[r2SCAN] Bi2O2Se [I4/mmm]: enthalpy of formation = -1.05 eV/atom [experiment: formation enthalpy -438 kJ/mol (give or take 0.035, at 298 K, from decomposition pressures)]
[GW (G0W0@r²SCAN)] Mg4K2Cs2SbAs3 [I4mm]: calculated energy band gap = 1.93 eV
[HSE06] Rh2CdGa3 [Fmmm] (remark: without LO-TO splitting): maximum zone-center phonon frequency (no LO-TO splitting) = 290 1/cm
[r²SCAN+D3(BJ)] Ta4C2Se2TeS [Cm]: average distance from Te to its 3 nearest neighbors = 2.816 Å, average distance from S to its 3 nearest neighbors = 2.490 Å
[PBEsol+SOC] PbFe2Sr3O9 [P-3m1]: density of states within about 0.4 eV of the Fermi energy = 0.287 states/eV per atom, maximum atom-resolved spin moment = 2.942 μ_B, largest orbital moment magnitude on any atom = 0.020 μ_B
[MS2] TiVAl2 [I4/mmm] (remark: doubtful: it includes the strain energy of another functional's geometry): enthalpy of formation = -0.35 eV/atom
[PBEsol] SnSc3O [Pm-3m]: enthalpy of formation = -1.63 eV/atom
[r²SCAN+D3(BJ)] HfNb2Se6 [P-31m]: ρ_calc = 6.770 g/cm³, mean nearest-neighbor separation = 2.614 Å, cell parameter a = 6.179 Å, length of lattice vector c = 6.218 Å, avg. NN distance at the Se site (3 neighbors) = 2.621 Å
[HSE06] Al2In3P4Sb [Imm2], +0.8% uniaxial strain along [100]: average volume per atom = 25.2 Å^3/atom
[r2SCAN] SnZn2O4 [I-42m]: lowest q = 0 optical phonon frequency ν_opt (minus sign if imaginary) = 126.4 1/cm
[TASK] CdZn4SeTe4 [R3m]: calculated energy band gap = 1.57 eV
[BEEF-vdW] MnZr3O [Pm-3m], -3% uniaxial strain along [110]: average volume per atom = 17.5 Å^3/atom
[r2SCAN] CrB-type MoB, -0.5% biaxial strain in the (010) plane (remark: without LO-TO splitting): maximum zone-center phonon frequency (no LO-TO splitting) = 713 1/cm
[r2SCAN] V2Hf2CN3 [P4/mmm] (remark: doubtful): enthalpy of formation = -1.36 eV/atom
[MACE-MPA-0 (machine-learned potential)] Gd5AsSb4 [I4/mmm]: polycrystalline shear modulus in the Voigt-Reuss-Hill approximation = 34.07 GPa, Young's modulus (Voigt–Reuss–Hill average) = 85.54 GPa, second-order elastic constant C11 = 100.9 GPa, second-order elastic constant C12 = 56.04 GPa, second-order elastic constant C13 = 17.27 GPa, second-order elastic constant C33 = 141.2 GPa
[PBEsol] ZnMgSiO4 [Cmc21]: electron effective mass m* = 0.33 m₀
[HSE06] CsC2O2 [C2/m]: calculated energy band gap = 4.19 eV
[PBEsol] NaTaO3 [Cmmm]: average volume per atom = 12.8 Å^3/atom [experiment: NaTaO3 (Pnma): volume 11.74 Å³/atom (diffraction)]
[LDA] InSnBi [Cm]: density of states within about 0.4 eV of the Fermi energy = 0.528 states/eV per atom
[TM] KP3 [I4/mcm]: average volume per atom = 28.8 Å^3/atom
[BEEF-vdW] Pd6GeSi2 [P-6]: density of states within about 0.2 eV of the Fermi energy = 0.228 states/eV per atom
[MS1] La2AsTe [P4/mmm]: enthalpy of formation = -1.65 eV/atom
[r2SCAN] CdBe4Te5 [I-4m2]: second-order elastic constant C13 = 39.36 GPa, second-order elastic constant C33 = 92.34 GPa, second-order elastic constant C44 = 38.14 GPa, Poisson's ratio (Voigt–Reuss–Hill average) = 0.254, speed of sound (longitudinal, polycrystalline) = 4.338 km s⁻¹, polycrystalline shear wave velocity = 2.491 km s⁻¹
[rigid-ion Morse (force field)] columbite TiO2, +3.6% shear strain between [001] and [100]: strain energy Es = 5.603 meV per atom, shear component of the stress tensor = 4.793 GPa